Computed values

Within rev-vdW-DF2, rhombohedral graphite (C) (biaxially strained by +1.5% in the (0001) plane, cell otherwise fixed) is found to have a lowest zone-centre optic mode frequency (negative when imaginary) of 854.5 1/cm.

Within AM05, Ba2NiMoS6 (#225) is found to have a calculated E_gap of 0.00 eV.

CaMnO2 (#12) (-0.8% biaxial strain parallel to (001)) was studied in DFT-PBE, where its calculated E_gap equals 1.27 eV.

Cr2MoN3 (#189) (42% unlike-species pairs, P-62m ordering) was studied in SevenNet-l3i5 (machine-learned potential), where its enthalpy of formation equals -0.46 eV atom⁻¹.

Within DFT-r2SCAN, Pt3NiGe2Si2 (#6) is found to have a density of states N(E) averaged over approximately EF ± 0.2 eV of 0.251 states/eV per atom.

IrPtSi2 (#11) (-0.75% biaxial strain parallel to (001)) was studied in PET-OMAD-S (machine-learned potential), where its strain energy Es equals 1.711 meV atom⁻¹ and its ⟨σ∥⟩ (tension positive) equals -2.581 GPa.

Within DFT-PBEsol, β-tridymite SiO2 (P63/mmc) (-1.2% biaxial strain in the (0001) plane) is found to have a calculated minimum direct energy gap of 5.446 eV. In the lab, unstrained SiO2 (P42/mnm) shows an optical gap of 8.75 eV (single crystal, 290 K, optical absorption threshold).

Within DFT-HSE06, ordered Mg0.5Zn0.5SiO3 (#146) ([11-20] axis strained by -3.6%, remaining dimensions unchanged) is found to have a calculated E_gap of 7.00 eV.

Within rev-vdW-DF2, monoclinic BaBiO3 (C2/m) (remark: doubtful: the gap is so narrow that the bands may be crossed or inverted) is found to have a calculated E_gap of 0.12 eV.

ordered InGa0.5Al0.5O3 (#146) (+3% biaxial strain parallel to (11-20)) was studied in HSE06@PBE, where its calculated E_gap equals 3.39 eV.

wurtzite BN was studied in DFT-PBEsol, where its conduction-band effective mass equals 0.41 m_e.

Within r2SCAN+D3(BJ), ordered InSe0.75S0.25 (#156) ([11-20]–[0001] shear strain: +4.5%) is found to have an average nearest-neighbor distance ⟨dNN⟩ of 2.613 angstrom, a shortest S nearest-neighbour distance of 2.549 angstrom and a longest S bond length in the first coordination shell of 2.551 angstrom.

Within DFT-PBE, Mg9Tb11Ni4 (#65) is found to have a unit-cell parameter a of 14.60 angstrom, a b of 22.09 angstrom and a lattice constant c of 3.638 angstrom.

Ga2O2Se (#139) was studied in rSCAN, where its density of states N(E) averaged over approximately EF ± 0.2 eV equals 0.166 states/eV per atom.

Within DFT-PBE, Cr3As2Sb (#6) is found to have an average volume per atom of 17.3 Å3/atom.

HfGeO4 (Pc) was studied in DFT-PBEsol, where its calculated minimum direct energy gap equals 3.663 eV.

Within DFT (LDA), PdAs6H12O4 (#12) is found to have a calculated minimum direct energy gap of 1.131 eV.

A 2D sheet of ordered W0.5Mo0.5S2 was studied in TPSS, where its calculated minimum direct energy gap equals 1.726 eV.

Within PET-OMAD-S (machine-learned potential), Ge2Si (#156) (-1% uniaxial deformation along [11-20]) is found to have an average volume per atom of 21.6 Å3/atom.

zinc-blende Si0.5Ge0.5 (#216) was studied in GFN1-xTB (tight binding), where its calculated minimum direct energy gap equals 1.857 eV.

ordered Ba0.5Sr0.5SnSe3 (#44) was studied in DFT-r2SCAN, where its crystallographic density Dx equals 5.348 g/cc, its average nearest-neighbor distance ⟨dNN⟩ equals 2.799 angstrom, its unit-cell parameter a equals 7.358 angstrom, its b equals 10.49 angstrom, its lattice constant c equals 7.530 angstrom and its mean distance d_avg of the 2 nearest atoms from the Se site equals 2.712 angstrom.

Within DFT-r2SCAN, Fe7Ru (#187) is found to have a calculated E_gap of 0.00 eV.

Within PBE+U, Eu6Pd7Al16 (Fm-3m) is found to have a largest single-site spin moment (m_max) of 6.770 μB.

Within DFT-PBE, SiC (#186) (initialized in form 1 of P63mc) is found to have an enthalpy of formation of -0.27 eV atom⁻¹. As measured, SiC (3C, F-43m) has a formation enthalpy of -62.7 kJ/mol (298 K).